compound, symmetry, case, method, remark, result, measured
Cd₄ZnSe₃STe, C2, -, PBEsol, -, mean atomic volume 27.3 Å^3/atom, -
EuGa₂Al₂, I4/mmm, -, PBEsol+SOC, -, net spin moment 1.38 μB/atom, "saturation moment per atom = 1.4 μB (tetragonal ordered BaAl4-type, Al on 4d and Ga on 4e, single crystal, 1.8 K, magnetisation isotherms up to 7 T)"
Rb₂ScAgF₆, R3̄, -, SevenNet-l3i5 (machine-learned potential), -, ΔE_f -3.00 eV/atom, -
VFeSb, P63/mmc, "(11-20) surface, 8.7 Å film", r2SCAN+rVV10, -, calculated VBM–CBM gap 0.00 eV, -
YNi₂Ge (101̄0), P6₃/mmc, 10.5 Å thick, r2SCAN+rVV10, -, WF 3.46 eV, -
TiTaAlN (112̄0), P6̄m2, 6.0 Å thick, PBEsol, -, DOS near E_F (about ±0.2 eV) 0.623 states/eV per atom, -
Sc₃Ni₈In, R3m, "Mg_{In}, 1 out of 4", PBEsol, -, substitution energy 0.07 eV, -
Ti₆SnPb, Amm2, -, r2SCAN, -, "DOS near E_F (about ±0.4 eV) 1.075 states/eV per atom; E_mix (ref. Ti₃Sn and Ti₃Pb, both Cmcm) 1.607 meV/atom", -
V₉Ir, C2/m, -, r2SCAN, doubtful: it includes the strain energy of another functional's geometry, ΔE_f -0.25 eV/atom, -
Heusler TiCo₂Al, -, "Y_{Ti}, 1 out of 8", OFR2, doubtful: it includes the strain energy of another functional's geometry, substitution energy 1.94 eV, -
Sc₄Pt₂AgCu, R3̄m, "neutral V_{Pt}, cell size N_atoms = 32", r2SCAN, -, DOS near E_F (about ±0.4 eV) 0.655 states/eV per atom, -
Ta3Nb2VC6, C2/m, "(010) surface, 9.3 Å film", BEEF-vdW, -, WF 4.03 eV, -
Mg₅Pt₆Al, Immm, -, SCAN+rVV10, -, DOS near E_F (about ±0.4 eV) 0.212 states/eV per atom, -
Ba₂PtAuAl₄, -, "(010)-cut slab, roughly 8 angstroms thick, using the ordered phase's crystallographic axes, outermost aluminum atoms replaced by tin", HSE06, -, calculated VBM–CBM gap 0.00 eV, -
InSbSe3, P3m1, "sheet, 2 layers", PET-MAD-S 1.6+D3(BJ) (machine-learned potential), -, energy of cleavage 0.38 J/m2, -
KAt, Fm3̄m, -, r2SCAN+D3(BJ)-ATM, -, mean atomic volume 46.9 Å^3/atom, -
Sc₄ZrAg₃, P4/mmm, -, HSE06, -, DOS near E_F (about ±0.4 eV) 0.758 states/eV per atom, -
Hf₂NiSi₃, Fmmm, "neutral Si_{Ni}, 36-atom supercell, elemental reference states", PBEsol, -, formation energy E_f 3.04 eV, -
PdAu3Cu2In3, P-62m, -, PBEsol, -, DOS near E_F (about ±0.2 eV) 0.357 states/eV per atom, -
Mg₃Ni₄P₄, C2/m, "Cu_{Ni}, 1 out of 12", r2SCAN+rVV10, -, DOS near E_F (about ±0.4 eV) 0.385 states/eV per atom, -
Ga4AlP5, R3m, -, PET-OMat-S (machine-learned potential), -, mean atomic volume 20.9 Å^3/atom, -
MgPt₅Pd₂ (100), I4/mmm, 7.8 Å thick, r2SCAN, -, WF 5.05 eV, -
RhPd₄, R3̄m, "neutral Nᵢ, cell size N_atoms = 35", r2SCAN, -, maximum host-atom displacement Δr_max 0.106 Å, -
Ba5InGa2, Fmmm, "Zn substituting for Ga, 1 in 8", PBEsol, -, DOS near E_F (about ±0.4 eV) 1.209 states/eV per atom, -